Simulation summary

Compound, Symmetry, Case, Method, Remark, Result, measured
Na2ZnGeCl6, "R3, No. 146", -, PET-OMAD-S (machine-learned potential), -, lowest optical phonon frequency at Γ (imaginary shown as negative) 35.98 cm^-1, -
Ba2AlSbO6, "Fm-3m, No. 225", -, r2SCAN, -, lowest optical phonon frequency at Γ (imaginary shown as negative) 142.6 cm^-1; mean κ_lat (T = 300 K) 9.120 W/(m·K); lattice thermal conductivity (κxx + κyy + κzz)/3 at 300 K with one isotope per element 9.163 W/(m·K), -
TiIrGeSi, P4mm, -, HSE06, -, lowest optical phonon frequency at Γ (imaginary shown as negative) 70.99 cm^-1, -
ordered Cs0.75K0.25LiO, "P1, No. 1", -, SevenNet-l3i5 (machine-learned potential), -, lowest optical phonon frequency at Γ (imaginary shown as negative) 23.55 cm^-1, -
Ni2Sn, "Fd-3m, No. 227", -, SevenNet-0 (machine-learned potential), -, lowest optical phonon frequency at Γ (imaginary shown as negative) -33.64 cm^-1, -
VPd3, "Pm-3m, No. 221", -, HISS, not the ground state; doubtful, lowest optical phonon frequency at Γ (imaginary shown as negative) 136.8 cm^-1, -
In5P3AsSb, Cm, "+2.25% biaxial strain in the (001) plane, other dimensions held", PBEsol, -, lowest optical phonon frequency at Γ (imaginary shown as negative) 43.45 cm^-1, -
baddeleyite-type TiO2, P21/c, "+3% biaxial strain in the (001) plane, other dimensions held", PBEsol, -, lowest optical phonon frequency at Γ (imaginary shown as negative) 128.0 cm^-1, -
ordered KSbS0.5TeSe0.5, "P1, No. 1", -, PET-OMAD-S (machine-learned potential), -, lowest optical phonon frequency at Γ (imaginary shown as negative) 31.35 cm^-1, -
ordered ZnS0.5Te0.5, "P3m1, No. 156", -, CHGNet 0.3.0 (machine-learned potential), -, lowest optical phonon frequency at Γ (imaginary shown as negative) 29.83 cm^-1, -
BaPdAgGa, R3m, -, MACE-MPA-0 (machine-learned potential), -, lowest optical phonon frequency at Γ (imaginary shown as negative) 46.66 cm^-1, -
SrMn2As2, "I4/mmm, No. 139", 0.5 GPa, r2SCAN, -, lowest optical phonon frequency at Γ (imaginary shown as negative) 76.81 cm^-1, -
NiAs-type TiS, -, +3% [11-20]/[1-100] shear strain, PBEsol, -, lowest optical phonon frequency at Γ (imaginary shown as negative) 251.5 cm^-1, -
ZrAuIn, F-43m, -, r2SCAN, -, lowest optical phonon frequency at Γ (imaginary shown as negative) 153.6 cm^-1, -
BaRh2Cu, "R-3m, No. 166", -, PET-OMAD-S (machine-learned potential), -, lowest optical phonon frequency at Γ (imaginary shown as negative) 38.22 cm^-1, -
InAl5As3Sb3, "P3m1, No. 156", -0.5% isotropic strain within the (11-20) plane, r2SCAN, -, lowest optical phonon frequency at Γ (imaginary shown as negative) 34.50 cm^-1, -
ScGa2Al3, "P-4m2, No. 115", -, HSE06, -, lowest optical phonon frequency at Γ (imaginary shown as negative) 76.27 cm^-1, -
Eu2O2Se, "P-3m1, No. 164", uniaxial strain ε = -2% along [11-20], r2SCAN, -, lowest optical phonon frequency at Γ (imaginary shown as negative) 98.04 cm^-1, -
Sc3Au2Zn3, P-62m, -, PET-OMAD-S (machine-learned potential), -, lowest optical phonon frequency at Γ (imaginary shown as negative) 60.82 cm^-1, -
NbTe2Br2, "P-1, No. 2", -, HSE06+D3(BJ), -, lowest optical phonon frequency at Γ (imaginary shown as negative) 65.89 cm^-1, -
Sc2HfZn, "P4/mmm, No. 123", -, HSE06, -, lowest optical phonon frequency at Γ (imaginary shown as negative) 106.4 cm^-1, -
Ta2Cu, "I4/mmm, No. 139", lattice parameters set to Ta2Pt values, PBEsol, -, lowest optical phonon frequency at Γ (imaginary shown as negative) 86.61 cm^-1, -
Sn2PtSe6, "P-31m, No. 162", +0.75% isotropic strain within the (0001) plane, rVV10, -, lowest optical phonon frequency at Γ (imaginary shown as negative) 52.45 cm^-1, -
Zn3CdSSe2Te, P1, +1.6% uniaxial strain along [001], r2SCAN, -, lowest optical phonon frequency at Γ (imaginary shown as negative) 59.81 cm^-1; direction-averaged optical dielectric constant 6.627; mean long-wavelength refractive index 2.574, -
In3Ga5P2As6, R3m, at 2 GPa, MACE-MPA-0 (machine-learned potential), -, lowest optical phonon frequency at Γ (imaginary shown as negative) 24.57 cm^-1, -
Ni2Cl5F3, Cm, on the lattice of Pd2Cl5F3, MACE-MPA-0 (machine-learned potential), -, lowest optical phonon frequency at Γ (imaginary shown as negative) -31.91 cm^-1, -
ordered CuS0.5Te0.5, "R3m, No. 160", -, PET-MAD-S 1.6 (machine-learned potential), -, lowest optical phonon frequency at Γ (imaginary shown as negative) 38.18 cm^-1, -
8H-SiC, "P63mc, No. 186", 4 GPa, PBEsol, -, lowest optical phonon frequency at Γ (imaginary shown as negative) 109.5 cm^-1; direction-averaged optical dielectric constant 7.118; mean long-wavelength refractive index 2.668; linear birefringence (e-ray index minus o-ray index) 0.039, "SiC (3C, F-43m) at ambient pressure: electronic permittivity 6.52 (300 K); SiC (8-layer polytype, P63mc): size of the birefringence 0.0377 (doped, at 584 nm, interference fringes in a prism); SiC (phase not stated) at ambient pressure: refractive index 2.654"
CaLa2SnO6, "R3, No. 146", -, MACE-MPA-0 (machine-learned potential), -, lowest optical phonon frequency at Γ (imaginary shown as negative) 110.8 cm^-1, -
In2GeTe, "I-42d, No. 122", -, r2SCAN, -, lowest optical phonon frequency at Γ (imaginary shown as negative) 41.29 cm^-1, -
WFeCoSi, "F-43m, No. 216", -, HSE06, -, lowest optical phonon frequency at Γ (imaginary shown as negative) 186.8 cm^-1, -
BaCa2LaIr, P4/mmm, -, PBEsol, -, lowest optical phonon frequency at Γ (imaginary shown as negative) 41.41 cm^-1, -